Calculated properties

[r²SCAN] C7 Fe4 Si2 Ta7 [I4/mmm, tetragonal]: formation energy = -0.51 eV/atom
[r²SCAN] F11 K1 Sb2 [P1̄, triclinic]: formation energy = -2.62 eV/atom
[GGA-PBE] Ag4 Ge1 Te3 [P6₃/mmc, hexagonal]: formation energy = -0.04 eV/atom
[GGA-PBE] As1 K1 [P2₁2₁2₁, orthorhombic]: formation energy = -0.46 eV/atom [experiment: formation enthalpy = -102.9 kJ/mol, or -0.5332 eV/atom (298 K)]
[r²SCAN+rVV10] Os2TlP2 [I4/mmm]: formation energy = -0.08 eV/atom
[r²SCAN+rVV10] CsTaSe3 [Pna21]: formation energy = -1.18 eV/atom
[GGA-PBE] LaMgIO6 [P312]: formation energy = -1.82 eV/atom
[r²SCAN] zinc blende CoSe: formation energy = -0.30 eV/atom [experiment: CoSe (P63/mmc): formation enthalpy = -14.6 kcal/mol, or -0.317 eV/atom (298 K)]
[r²SCAN] Cd1 Mn2 Te4 [Imma, orthorhombic]: formation energy = -0.38 eV/atom
[GGA-PBEsol] SiO2 [I-4m2]: formation energy = -2.83 eV/atom [experiment: SiO2 (P3121): formation enthalpy = -910.9 kJ/mol, or -3.147 eV/atom (298 K, Kubaschewski thermochemical tables)]
[r²SCAN+rVV10] Cu2 Mn4 Sn1 Ti1 [I4/mmm, tetragonal]: formation energy = -0.03 eV/atom
[r²SCAN] Ga3 Hf5 [P6₃/mcm, hexagonal], spin polarization neglected: formation energy = -0.51 eV/atom [experiment: Ga3 Hf5 (P63/mcm): formation enthalpy = -363.2 kJ/mol (298 K, direct synthesis calorimetry)]